Calculated properties

* η-Sn4Au (Ccce): PET-MAD (a learned potential that was trained on r²SCAN), at its own relaxed structure and not DFT's mean atomic volume 26 A^3/atom; vs expt.: Sn4Au (Aea2): volume 24.84 Å³/atom (diffraction)